First-principles data

TiGaSb [Fdd2] was studied in DFT-PBE, where its density of states within about 0.2 eV of the Fermi energy equals 0.386 states/eV per atom.
Within DFT-PBE, Zn_Al (site 1 of 3) in GaAl3N4 [Pmc2_1] (substituted fraction x = 1/12) (remark: doubtful: the moment doesn't fit the electron count, so bands are partly filled on this k-mesh) is found to have a net spin magnetization integrated over the cell of 0.568 Bohr magnetons and a maximum site-projected spin moment of 0.126 Bohr magnetons.
As_Se in TaNbSe2Te2 [P-6m2] (substituted fraction x = 1/8) was studied in PBE+D3(BJ), where its density of states within about 0.4 eV of the Fermi energy equals 0.699 states/eV per atom.
V_O× (next to 4 Ni and 2 Zn) in ZnNi3O4 [R-3m] (supercell of 32 atoms) was studied in DFT-PBEsol, where its average outward breathing displacement of the defect's nearest neighbours equals -0.131 Å and its largest displacement magnitude among host-lattice atoms equals 0.228 Å.
phi-AgIn2 [I4/mcm] was studied in DFT-PBE, where its a-axis lattice constant equals 6.948 Å, its c-axis length equals 5.815 Å, its density ρ equals 7.987 g/cm^3, its mean nearest-neighbour (NN) spacing equals 2.971 Å and its shortest nearest-neighbor distance equals 2.908 Å. Experimentally, it has a = 6.881, c = 5.62 Å (diffraction).
PbSnO2 [P4/nmm] was studied in PBE+D3(BJ), where its atomic volume equals 18.9 Å3/atom.
Within PBE+D3(BJ), NbSnSe4 [P2/m] is found to have a density of states within about 0.4 eV of the Fermi energy of 0.416 states/eV per atom.
Within DFT-PBE, the (11-20) facet of CuPt-ordered AlGaAs2 [R3m] (4.0 Å slab) (remark: doubtful: it includes the strain energy of another functional's geometry) is found to have a specific surface energy of 0.51 J/m2.
Pb_Na in NaLiTaNbO6 [R3] (substituted fraction x = 1/4) was studied in r2SCAN+SOC (remark: doubtful), where its substitutional energy equals 3.85 eV.
The (11-20) facet of GaAlN2 [P3m1] (6.3 Å slab) was studied in HSE06@PBE, where its E_vac − E_VBM equals 6.73 eV.
The (010) surface of Ga3AlN2P2 [Cm] (7.0 Å film) was studied in DFT-PBEsol, where its calculated minimum direct band gap equals 1.653 eV.
Within DFT (LDA), the (11-20) facet of CoAg [P-6m2] (9.2 Å slab) is found to have a density of states within about 0.2 eV of the Fermi energy of 1.234 states/eV per atom, a spin polarization near EF of -66.18 % and a maximum site-projected spin moment of 1.638 Bohr magnetons.
Within DFT-PBEsol, V_Mn× in Li2MnF4 [Cmmm] (supercell of 28 atoms) is found to have an average outward breathing displacement of the defect's nearest neighbours of 0.232 Å and a largest displacement magnitude among host-lattice atoms of 0.329 Å.
Within vdW-DF-cx, the (110) surface of Hf5CN4 [I4/m] (5.1 Å film) is found to have a density of states within about 0.2 eV of the Fermi energy of 0.235 states/eV per atom.
Within DFT-PBEsol, the (100) facet of TaNbSe8 [P422] (17.7 Å slab) is found to have a workfunction of 5.32 eV.
The (11-20) facet of Zr2Co2PSb [R3m] (6.3 Å slab) was studied in DFT-PBE, where its specific surface energy equals 1.75 J/m2.